DFT results

We ran LAK on chalcopyrite AgInSe2 (I-42d) (+1% biaxial strain in the (110) plane) and found that its calculated energy gap is 0.68 eV. In experiments on unstrained AgInSe2 (chalcopyrite, I-42d), the band gap is 1.23 eV (100 K, optical absorption). When Sr₄MgZn₃Ge₄ (C2/c) is calculated with r²SCAN, the E_f is -0.60 eV per atom. When Ca₃Cu₃As₂Sb (P6̄2m) is calculated with PBEsol, the frequency of the lowest Γ-point optical mode (negative values denote imaginary frequencies) is 73.23 cm^-1. When CaCrO4 (Imma) is calculated with PBEsol, the hole conductivity effective mass (directional harmonic mean) is 2.627 m_0 and the 50th-percentile optical transition energy is 5.832 eV. We ran PBEsol on La₂MnIr₃As₄ (P4̄m2) and found that its electronic density of states near the Fermi level (within about 0.2 eV) is 0.506 states/eV per atom, its spin polarisation in the vicinity of the Fermi level is 11.68 % and its largest on-site spin moment is 3.133 μ_B. We ran r²SCAN on Ni (nickel) and found that its electronic density of states near the Fermi level (within about 0.2 eV) is 1.308 states/eV per atom, its mean Fermi velocity ⟨v_F⟩ is 3.362 10⁵ m/s, its spin polarisation in the vicinity of the Fermi level is -78.16 %, its G_VRH is 107.0 GPa, its modulus of elasticity (Hill average) is 276.4 GPa and its single-crystal elastic constant C11 is 310.4 GPa. When it is measured, the shear modulus is 80 GPa, the Young's modulus is 200 GPa (fcc, 298 K) and the C11 is 261.2 GPa (0 K). We ran r2SCAN+rVV10 on TiNi₄Zn₂Ge (P4/mmm) (P4/mmm configuration, 33% heteroatomic pairs) and found that its mean atomic volume is 11.9 A^3/atom. We ran MACE-MPA-0 (machine-learned potential) on In₃AuAl₃Ge₂ (P6̄2m) and found that its mean atomic volume is 20.9 A^3/atom. When Ta2Ru5Co (P4/mmm) is calculated with PBEsol, the mean atomic volume is 13.9 A^3/atom. When CuSnSb₂ (I4̄2d) ((001) biaxial strain, ε = +0.75%) is calculated with SevenNet-l3i5 (machine-learned potential), the ΔE vs. the undeformed cell is 0.379 meV atom⁻¹ and the mean in-plane normal stress in the tension-positive convention is 0.271 GPa. When CaPbTe₂ (P4/mmm) is calculated with SG4, the E_f is -0.97 eV per atom. When PbGaF₅ (C2/c) is calculated with HSE06+BSE, the binding energy of the first direct exciton is 0.988 eV, the R(589 nm) is 7.332 % and the refractive index n (λ = 589 nm) is 1.743. We ran TM on CoPdN₃ (R3c) and found that its electronic density of states near the Fermi level (within about 0.2 eV) is 0.516 states/eV per atom. When Ca2LaPt2PdGa3 (Amm2) is calculated with SG4, the mean atomic volume is 19.9 A^3/atom. When CSe₂ (carbon diselenide) (P4₂/mnm) is calculated with optB88-vdW, the single-crystal elastic constant C33 is 9.15 GPa, the single-crystal elastic constant C44 is 3.04 GPa and the Poisson's ratio (Voigt–Reuss–Hill average) is 0.365. We ran PBEsol on calcium ferrite-type CaAl₂O₄ (Pnma) ((001) biaxial strain, ε = -3%) and found that its ΔE vs. the undeformed cell is 22.69 meV atom⁻¹ and its mean in-plane normal stress in the tension-positive convention is -13.42 GPa. When CaV2Se4 (C2/m) is calculated with PBEsol, the mean atomic volume is 21.8 A^3/atom. When Ti₅Pb (Cmmm) is calculated with MACE-MPA-0 (machine-learned potential) (remark: doubtful: it relaxed to a cell whose proportions differ from the given one's by over 8%), the G_VRH is 35.91 GPa, the modulus of elasticity (Hill average) is 97.11 GPa, the Poisson's ratio (Voigt–Reuss–Hill average) is 0.352, the longitudinal acoustic velocity (polycrystalline average) is 4.832 km s⁻¹, the transverse wave speed c_T in a polycrystalline solid is 2.308 km s⁻¹ and the Debye characteristic temperature from elastic data is 293.1 K. We ran TASK on SnHgZn₂S₄ (I4̄2m) and found that its calculated E_g^dir is 2.145 eV. When Fe₂S₂ClI (Pmm2) is calculated with HSE06 (remark: doubtful: it includes the strain energy of another functional's geometry), the E_f is -0.30 eV per atom. When YReNi₄ (F4̄3m) is calculated with PET-OMat-S (machine-learned potential), the bulk modulus B_0 is 155 GPa. When CsBrF₂ (R3̄m) is calculated with PBEsol, the mean atomic volume is 30.7 A^3/atom. When rock salt nickel oxide ((001) biaxial strain, ε = -0.8%) is calculated with WC (remark: not the ground state), the electronic density of states near the Fermi level (within about 0.2 eV) is 0.744 states/eV per atom, the mean Fermi velocity ⟨v_F⟩ is 3.214 10⁵ m/s, the spin polarisation in the vicinity of the Fermi level is -9.17 % and the largest on-site spin moment is 1.241 μ_B. When unstrained NiO (rocksalt (cubic), antiferromagnetic, Fm-3m) is measured, the ordered moment is 1.77 μB (for Ni). We ran MS-PBEl on TiW₂Mo₄Al (R3m) (uniaxial strain ∥ [0001]: +2%) and found that its electronic density of states near the Fermi level (within about 0.4 eV) is 0.838 states/eV per atom. We ran HSE12 on Mo₂NbSnS₈ (Amm2) and found that its calculated energy gap is 0.00 eV. When Cu3Sn (P63/mmc) (+4.5% shear strain between [0001] and [11-20]) is calculated with r²SCAN, the electronic density of states near the Fermi level (within about 0.2 eV) is 0.274 states/eV per atom, the ΔE vs. the undeformed cell is 6.037 meV atom⁻¹ and the τ_shear is 2.887 GPa. When Mg₂CrN₃ (C2/c) is calculated with PBEsol, the electronic density of states near the Fermi level (within about 0.4 eV) is 0.306 states/eV per atom, the spin polarisation in the vicinity of the Fermi level is 92.00 % and the largest on-site spin moment is 0.914 μ_B. When InBi (indium bismuthide) (P4/nmm) (+4.5% biaxial strain in (100), no Poisson relaxation) is calculated with PBEsol+D3(BJ), the electronic density of states near the Fermi level (within about 0.2 eV) is 0.308 states/eV per atom. We ran MACE-MPA-0 (machine-learned potential) on Ni₃HgAlGa (Pmmm) and found that its mean atomic volume is 13.4 A^3/atom. We ran BLYP on AuRhO₂ (R3̄m) and found that its mean atomic volume is 13.8 A^3/atom. When SnMoS₄ (Pmma) is calculated with optB88-vdW, the electronic density of states near the Fermi level (within about 0.4 eV) is 0.348 states/eV per atom. We ran EAM (force field) on Ta₇Mo (I4/mmm) ((001) biaxial strain, ε = +1.5%) and found that its mean atomic volume is 17.9 A^3/atom.